DFT results

formula  symmetry  case  method  remark  result  observed
Li  Fm-3m, no. 225  (001)-oriented surface, 19.4 Å thin film  PBEsol  -  work function 3.13 eV  Li (phase not stated): work function = 2.9 eV (relatively uncertain value, field emission)
Mg<sub>2</sub>ZnO<sub>3</sub>  P-3m1, no. 164  (10-10)-oriented surface, 5.1 Å thin film  PBEsol  -  electron affinity 3.92 eV  -
HfSeTe  P3m1, no. 156  V<sub>Se</sub><sup>0</sup> center, 27-atom simulation cell, with respect to the elemental phases  PET-OMat-S (machine-learned potential)  doubtful: it includes the strain energy of another functional's geometry  formation energy 3.28 eV  -
KSbS<sub>2</sub>  C2/c, no. 15  -  PBEsol  -  mean electronic relative permittivity 5.885; long-wavelength refractive index (mean over directions) 2.426  -
ordered PdSi<sub>0.5</sub>Ge<sub>0.5</sub>  P2<sub>1</sub>, no. 4  (001)-oriented surface, 5.4 Å thin film  PBE  -  surface energy 0.68 J/m2  -
ordered Zr<sub>0.25</sub>Ti<sub>0.75</sub>O<sub>2</sub>  Pm, no. 6  V<sub>O</sub><sup>0</sup> center (site 3 of 8), 24-atom simulation cell, with respect to the elemental phases  SevenNet-l3i5 (machine-learned potential)  -  formation energy 5.85 eV  -
In5GaSe6  -  neutral In vacancy (site 4 of 5) in a sheet, 36-atom cell, from the pure elements  PET-OMat-S (machine-learned potential)  -  formation energy 1.78 eV  -
rock-salt TiC  Fm-3m, no. 225  (001)-oriented surface, 12.9 Å thin film  LDA  -  density of states within about 0.2 eV of the Fermi level 0.143 states/eV per atom  -
MoTiS<sub>3</sub>Te  P3m1, no. 156  -  r2SCAN+rVV10  doubtful  density of states within about 0.4 eV of the Fermi level 0.369 states/eV per atom; spin polarisation near the Fermi level 41.46 %  -
Bi<sub>2</sub>O<sub>3</sub>  R-3c, no. 167  (0001)-oriented surface, 4.6 Å thin film  PBE+D3(BJ)  -  ionization energy 4.56 eV  -
Sr<sub>2</sub>OsH<sub>6</sub>  Fm-3m, no. 225  -  PBEsol  -  mean electron effective mass 0.73 m_e  -
Hf<sub>4</sub>Co<sub>7</sub>Ge<sub>6</sub>  Im-3m, no. 229  V<sub>Hf</sub><sup>0</sup> center, 34-atom simulation cell, with respect to the elemental phases  PBE  doubtful: it includes the strain energy of another functional's geometry  formation energy 2.72 eV  -
GeC<sub>2</sub>Si<sub>3</sub>N<sub>8</sub>  Pm, no. 6  -  r2SCAN  -  density 3.754 g/cm³; mean distance to the nearest neighbour 1.602 Å; lattice constant a 7.298 Å; lattice constant b 2.800 Å; lattice constant c 7.306 Å; β of the conventional cell 119.8 °  -
ordered Zr<sub>0.25</sub>Ti<sub>0.75</sub>N  C2/m, no. 12  (010)-oriented surface, 7.7 Å thin film  LDA  doubtful: it includes the strain energy of another functional's geometry  surface energy 3.16 J/m2  -
InPb  C2/m, no. 12  (010)-oriented surface, 13.7 Å thin film  PBEsol  -  work function 3.75 eV  -
Ni<sub>2</sub>MnFe  P4/mmm, no. 123  (110)-oriented surface, 5.6 Å thin film  PBE  doubtful  density of states within about 0.2 eV of the Fermi level 0.893 states/eV per atom; spin polarisation near the Fermi level -50.35 %  -
SnSi<sub>5</sub>  Imm2, no. 44  (010)-oriented surface, 11.9 Å thick hydrogen-passivated film  HSE06  -  calculated smallest direct gap 1.220 eV  -
C54 TiSi2  Fddd  (010) surface, 6.1 Å film  PBEsol  -  mean distance to the nearest neighbour 2.507 Å; distance between the film's outermost nuclei 5.159 Å; shortest distance between two atoms 2.476 Å  -
Nb  Im-3m  -  rev-vdW-DF2  -  density of states within about 0.2 eV of the Fermi level 1.540 states/eV per atom; mean Fermi velocity 5.581 10⁵ m/s  -
ZrSnS<sub>4</sub>  P2/m, no. 10  free-standing 2D crystal, N = 2 layers  HSEsol  -  calculated smallest direct gap 1.705 eV  -
Ti<sub>2</sub>Pt<sub>2</sub>GeSi  R3m, no. 160  (11-20)-oriented surface, 4.2 Å thin film  PBEsol  -  surface energy 2.09 J/m2  -
ScGa<sub>3</sub>Al<sub>2</sub>N<sub>6</sub>  P3m1, no. 156  -  r2SCAN  doubtful: it includes the strain energy of another functional's geometry  formation energy -1.16 eV/atom  -
NiAuSn<sub>6</sub>Bi<sub>2</sub>  C2, no. 5  In<sub>Sn</sub> center (site 1 of 3), 5.56% In-doped  r2SCAN  -  density of states within about 0.4 eV of the Fermi level 0.425 states/eV per atom  -
In2PAs  R3m  neutral P-on-As antisite, 28-atom cell, from the pure elements  LDA  doubtful: it includes the strain energy of another functional's geometry  formation energy 0.10 eV  -
C  -  N<sub>C</sub> center in a sheet, on 1 of 32 sublattice sites  PBEsol  doubtful: the moment doesn't fit the electron count, so bands are partly filled on this k-mesh  net spin moment of the cell 0.556 μB; largest spin moment on one atom 0.061 μB  -
anhydrite (CaSO<sub>4</sub>)  Cmcm, no. 63  -  r2SCAN+D3(BJ)-ATM  -  formation energy -2.45 eV/atom  formation enthalpy = -1434 kJ/mol (high-temperature oxide melt solution calorimetry)
MgAgAs-type YAuPb  -  (110)-oriented surface, 7.1 Å thin film  PBE  doubtful: it includes the strain energy of another functional's geometry  surface energy 1.09 J/m2  -
HfTaS2Se2  -  two-dimensional (2D) nanosheet  PBE  -  work function 4.97 eV  -
Y<sub>2</sub>SSe<sub>2</sub>  P-6m2, no. 187  V<sub>Y</sub><sup>0</sup> center (6-fold site), (0001) biaxial strain ε = -1% (indexed on the ordered crystal's axes), 35 atoms per cell, elemental reference states  PBE  doubtful: it includes the strain energy of another functional's geometry  formation energy 6.53 eV  -
HfTiSe<sub>2</sub>Te<sub>2</sub>  P3m1, no. 156  Ga<sub>Ti</sub> center, on 1 of 4 sublattice sites  PBE+D3(BJ)  -  density of states within about 0.4 eV of the Fermi level 0.322 states/eV per atom  -
ordered In<sub>0.5</sub>Ga<sub>0.5</sub>N  Pmc2<sub>1</sub>, no. 26  -  MACE-MPA-0 (machine-learned potential)  -  volume 13.7 Å³/atom  -
Ta<sub>6</sub>C<sub>2</sub>N  P312, no. 149  O<sub>C</sub> center (site 1 of 2), on 1 of 6 sublattice sites  r2SCAN  -  lattice constant a 5.341 Å; lattice constant c 4.941 Å; mean distance from the doped site to its 6 nearest neighbours 2.196 Å; change in volume per atom -0.302 %  -